Simulation summary

With PET-OMat-S (machine-learned potential), we obtain for platinum digermanide [Pnnm] a volume per atom of 18.2 Å^3/atom. Experimentally, it has a volume of 17.39 Å³/atom (diffraction). Calculations on $\mathrm{Cu_{Ni}}$ (4-fold site) in trinickel tetrasulfide [I4$_1$/amd] (1 in 12) with DFT-LDA (remark: doubtful: it includes the strain energy of another functional's geometry) yield an energy of substitution of 0.55 eV. Calculations on $\mathrm{P_{Te}}$ (next to 3 Ag and 1 As) in AgAs$_2$CuTe$_2$ [Pmn2$_1$] (1 in 8) with PET-OMat-S (machine-learned potential) yield an energy of substitution of 0.50 eV. With DFT-LDA, we obtain for $\mathrm{Si_{Sb}}$ (site 1 of 2) in Ge$_3$Sb$_2$Se$_6$ [Cm] (1 in 6) an electronic density of states near the Fermi level (within about 0.4 eV) of 0.155 states/eV per atom. With r2SCAN meta-GGA, we obtain for neutral $\mathrm{V_{Ti}}$ (site 2 of 3) in ordered Zr$_{0.25}$Ti$_{0.75}$O$_2$ [Pm] (24-atom cell) a M$_{tot}$ per cell of 2 μB. With SCAN, we obtain for the (11-20) surface of Al2AsSb [R3m] (4.2 Å film) a VBM depth below vacuum of 5.60 eV. With GFN1-xTB (tight binding), we obtain for Ge7C [P-43m] a Vickers hardness predicted by an empirical model of 5.513 GPa, a longitudinal sound speed in the polycrystalline material of 5.107 km/s, a transverse elastic wave velocity in the polycrystal of 2.681 km/s and a Debye temperature (elastic) of 322.2 K. With DFT (PBEsol), we obtain for a (010)-oriented Ge$_2$NiPt surface [Pmc2$_1$] (6.0 Å film) a vacuum work function of 4.82 eV.